Computed values

When NaLiLu2O4 (space group I-4m2) is calculated with MACE-MPA-0 (machine-learned potential), the elastic stiffness c44 is 71.53 GPa.
We ran DFT (LDA) on La3YO6 (space group Cm) and found that its volume is 15 Å³/atom.
When NbMoCu6 (space group P-6m2) (pressurized to 4 GPa) is calculated with DFT (r2SCAN), the electronic density of states near the Fermi level (within about 0.2 eV) is 0.824 states/eV per atom.
We ran DFT-PBE on Zn2SnGeO6 (space group R3) and found that its volume is 11 Å³/atom.
When FeNiTe2 (space group P-3m1) is calculated with DFT (r2SCAN), the calculated energy gap is 0.0 eV.
We ran DFT (r2SCAN) on Au4SnSb (space group R3) (pressurized to 8 GPa) and found that its volume is 19 Å³/atom.
We ran PBE+D3(BJ) on VWS3Te (space group P3m1) and found that its E_form is -0.7 eV/atom.
When InB2As3 (space group P3m1) is calculated with MS2, the calculated energy gap is 0.0 eV.
We ran DFT-PBEsol on InGaAl2Sb4 (space group P3m1) (-3% biaxial strain parallel to (0001), zero out-of-plane strain) and found that its average in-plane normal stress (+ tensile, − compressive) is -4.155 GPa.
When TiNb (space group Cmmm) is calculated with DFT-PBEsol, the E_form is 0.0 eV/atom.
We ran DFT-PBEsol on a 2D slab of Mo2Se3S and found that its mean nearest-neighbour (NN) spacing is 2.452 Å, its vertical height h between the lowest and highest atoms is 3.378 Å, its cell length a is 3.234 Å, its unit-cell edge length b is 5.598 Å and its ⟨d⟩ from the Mo site to its 6 NNs is 2.484 Å.
We ran HSE06+D3(BJ) on a 2D slab of BiSbN2F2 and found that its ionization energy is 7.1 eV.
When Ni9Al3C (space group P4/mmm) (on the lattice of Ni9Ga3C) is calculated with vdW-DF-cx, the calculated energy gap is 0.0 eV.
When InGaNSb (space group P3m1) (biaxially strained by +3% in the (0001) plane) is calculated with DFT (r2SCAN) (remark: doubtful), the mean carrier speed at the Fermi energy is 4.803 10⁵ m/s.
When In4AlP4As (space group Imm2) is calculated with MACE-MPA-0 (machine-learned potential) (remark: without LO-TO splitting), the highest-frequency Γ mode without LO–TO splitting is 373 cm-1.
When Pt2GeSi2 (space group I4/mmm) is calculated with MACE-MPA-0 (machine-learned potential) (remark: doubtful: it relaxed to a cell whose proportions differ from the given one's by over 8%), the lowest optical phonon frequency at Γ (imaginary shown as negative) is -41.71 cm-1.
We ran DFT-PBE on VMn4Si2 (space group P42nm) and found that its volume is 12 Å³/atom.
We ran rigid-ion Morse (force field) on GeSi2O6 (space group C2) (ε = +2% along [001], all other strain components zero) (remark: without LO-TO splitting) and found that its highest-frequency Γ mode without LO–TO splitting is 1052 cm-1.
We ran PBE0@PBE on Hf4SSe7 (space group Cm) and found that its calculated energy gap is 1.7 eV.
We ran DFT-PBEsol on Pb5SeTe4 (space group R-3m) (-4.5% uniaxial strain along [11-20]) and found that its volume is 32 Å³/atom.
We ran DFT-PBEsol on Co5N8 (space group F-43m) (on the lattice of Co5O8) and found that its mean nearest-neighbour (NN) spacing is 1.822 Å and its avg. 1NN shell distance (N site) is 1.881 Å.
When Ir4Ga3Si (space group Im-3m) is calculated with DFT-PBEsol, the E_form is -0.4 eV/atom.
When Ga2O3 (alpha (corundum, rhombohedral), R-3c) is measured, the electron mass is 0.316 m_e (film, along c, infrared ellipsometry). When corundum-type Ga2O3 (-1.2% uniaxial deformation along [11-20]) is calculated with DFT-PBEsol, the me* is 0.23 m_e.
We ran rSCAN on TaNbB2 (space group R-3m) (remark: doubtful: it includes the strain energy of another functional's geometry) and found that its E_form is -0.7 eV/atom.